First-principles data

Y₃Se₂(11-20) surface [R-3m], 3.9 Å thick layer; DFT (PBEsol); density of states within about 0.2 eV of the Fermi level 1.413 states/eV per atom
CaCuPtGe2 [I-4m2], (100) surface, 4.2 Å film; rev-vdW-DF2; density of states within about 0.2 eV of the Fermi level 0.461 states/eV per atom
ordered Hg₀.₈Zn₀.₂Se₀.₄Te₀.₆ [Imm2]; PET-MAD-S 1.6 (machine-learned potential); lowest optical phonon at the zone centre (negative if imaginary) 16.59 cm⁻¹
ordered In₀.₂₅Ga₀.₇₅Se₀.₈₇₅S₀.₁₂₅, Te_Se (site 1 of 7) in a sheet, on 1 of 14 sublattice sites; hybrid DFT (HSE06); electron affinity 3.7 eV
ordered BaIn₀.₅Ga₁.₅Ge₂ [P-4m2], Zn_In, on 1 of 4 sublattice sites; DFT (r2SCAN); density of states within about 0.4 eV of the Fermi level 0.294 states/eV per atom
Fe5Ni7 [Cmmm]; hybrid DFT (HSE06); density of states within about 0.4 eV of the Fermi level 0.331 states/eV per atom; spin polarisation near the Fermi level -36.86 %; largest spin moment on one atom 3.219 μB
Sc9NbGe6 [P-31m], far pair; hybrid DFT (HSE06) (remark: doubtful: it includes the strain energy of another functional's geometry); interaction energy of the pair (negative for attraction) -0.429 eV
PdCu₆ [R-3m], Ag_Cu (site 3 of 3), on 1 of 24 sublattice sites; DFT (PBEsol); density of states within about 0.4 eV of the Fermi level 0.303 states/eV per atom
PbGeO₄ [Pnc2]; DFT (r2SCAN); bulk modulus 159 GPa
Zr₆ZnSb₂(10-10) surface [P-62m], 13.2 Å thick layer; r2SCAN+SOC; density of states within about 0.2 eV of the Fermi level 0.930 states/eV per atom
YNbNi2Sn2 [R3m], neutral Nb vacancy, 24-atom cell, from the pure elements; DFT (r2SCAN); formation energy 3.4 eV
CrIrNi, thin (010)-oriented layer, around 8 Å in thickness, indices relative to the ordered structure's axes; DFT-LDA; density of states within about 0.2 eV of the Fermi level 0.982 states/eV per atom
FeNbGe₂(100) surface [P4/nmm], 3.6 Å thick layer; hybrid DFT (HSE06) (remark: doubtful: it includes the strain energy of another functional's geometry); surface energy 1.8 J/m²
Mo₂AsS₂(010) surface [P2₁/m], 9.5 Å thick layer; MS-PBEl; work function 4.3 eV
CaYAgAl [F-43m], neutral Y vacancy, 32-atom cell; HSE12; density of states within about 0.4 eV of the Fermi level 0.433 states/eV per atom
Zr₂ZnN [R-3m], Sn_Zr, on 1 of 14 sublattice sites; DFT (r2SCAN); lattice constant a 3.262 Å; lattice constant c 21.16 Å; mean distance from the doped site to its 3 nearest neighbours 2.654 Å; change in volume per atom 1.084 %
In5AlP5As [Pm], Hg substituting for In (site 1 of 5), 1 in 20; hybrid DFT (HSE06); computed widest gap near the Fermi level 1.375 eV; computed gap between filled and empty levels 0.000 eV
Zr₂PdNiCu₂Ga₂ [P-4m2], Ni_Ga⁰, 32-atom supercell; GAM; density of states within about 0.4 eV of the Fermi level 0.481 states/eV per atom
Pd8AuSn6 [R-3], neutral Pd vacancy (8-fold site), 30-atom cell, from the pure elements; r2SCAN+SOC (remark: doubtful: it includes the strain energy of another functional's geometry); formation energy 1.0 eV
Hf₂Ta₃, thin (001)-oriented layer, slab thickness ca. 9 Å, Miller indices {433} in the underlying cubic lattice, Ti substitution at the outermost Hf positions; DFT (PBEsol); density of states within about 0.2 eV of the Fermi level 1.328 states/eV per atom
La₂Rh₃AuSb₄ [C222], Zr_La, on 1 of 6 sublattice sites; WC; density of states within about 0.4 eV of the Fermi level 0.460 states/eV per atom
Y12Ni6Sn [Im-3]; DFT (r2SCAN); lattice constant a 9.729 Å
ordered LaCd₀.₅Zn₀.₅AsO [P-4m2], Oᵢ⁰, vs. pure elements, 32 atoms/cell; r2SCAN+rVV10; formation energy -2.0 eV
NiTa2O6 [P42/mnm]; AM05; largest spin moment on one atom 1.540 μB; vs measured: ordered moment 1.6 μB (for Ni, 1.5 K, neutron powder diffraction)
Ru3Sn7 [Im-3m], In substituting for Sn (4-fold site), 3.57% In; hybrid DFT (HSE06); computed gap between filled and empty levels 0.000 eV
SrCuInSe₃(010) surface [P2₁/m], 10.1 Å thick layer; hybrid DFT (HSE06); computed band gap 2.0 eV
ordered Zn₀.₅Hg₀.₅Se [Cm]; hybrid DFT (HSE06); computed band gap 0.9 eV
HfCrN(100) surface [P4/nmm], 4.6 Å thick layer; DFT (PBEsol) (remark: doubtful); mean distance to the nearest neighbour 2.031 Å; distance between the film's outermost nuclei 3.097 Å; shortest distance between two atoms 1.967 Å
CsCaMnCl₆ [C2]; DFT (r2SCAN); lattice constant a 6.976 Å; lattice constant b 11.17 Å; lattice constant c 7.745 Å
HfZr4TiN6 [P3m1], neutral Zr vacancy (site 2 of 4), 36-atom cell, from the pure elements; DFT (PBEsol); formation energy 3.6 eV
YbPdBi [F-43m], Pdᵢ⁰, 24-atom supercell; MS-PBEl (remark: doubtful); density of states within about 0.4 eV of the Fermi level 0.606 states/eV per atom
Ca₃Pd₂In₃Ge(10-10) surface [P-62m], 19.7 Å thick layer; DFT (PBEsol); work function 3.1 eV